First-principles data

Calculations on tetragonal CoSmSb$_2$ [P4/nmm, tetragonal] with HSE06 (remark: 4f levels left out) yield a calculated E$_g$ of 0.00 eV.
Calculations on tetragonal AlZnSb$_2$ [I$\bar{4}$2d, tetragonal] with r²SCAN+rVV10 yield a mean Bader charge on zinc atoms of 0.27 e, a mean Bader charge on aluminum atoms of 1.72 e and a mean Bader charge on antimony atoms of -1.00 e.
Calculations on tetragonal MgDy$_2$Ge$_2$ [P4/mbm, tetragonal] with r2SCAN yield a reflectance at 450 nm of 47 %, a reflectance at 550 nm of 48 %, a reflectance at 633 nm of 47 % and a reflectance at 650 nm of 46 %.
With r²SCAN+rVV10, we obtain for monoclinic C$_{16}$H$_{14}$Ag$_4$I$_5$N [Pc, monoclinic] an enthalpy of formation of -0.08 eV atom⁻¹.
With r2SCAN, we obtain for monoclinic Sc$_6$PTe$_5$ [C2/m, monoclinic] an enthalpy of formation of -1.42 eV atom⁻¹.
With r2SCAN, we obtain for CdPtF6 [P-31c] a V/N of 13.7 Å3/atom. Experiment gives CdPtF6 (R-3) a volume of 13.82 Å³/atom (diffraction).
With r2SCAN, we obtain for hexagonal NbSi$_2$ an enthalpy of formation of -0.54 eV atom⁻¹. Experiment gives NbSi2 (P6422) a formation enthalpy of -32.1 kcal/mol (298 K).
With r²SCAN+rVV10, we obtain for orthorhombic Al$_2$EuSe$_4$ [Cccm, orthorhombic] a μ_0M_s of 0.45 T.